DFT results

EuGe2-type barium disilicide by PBE (remark: without LO-TO splitting) => ω_max(Γ) 390 cm⁻¹; vs lab value: BaSi2 (orthorhombic, Pnma): highest zone-centre phonon = 486 cm⁻¹ (film, Raman microscopy)
HfNb3Mo2C3 (P3m1) by PET-OMat-S (machine-learned potential) (remark: without LO-TO splitting) => ω_max(Γ) 629 cm⁻¹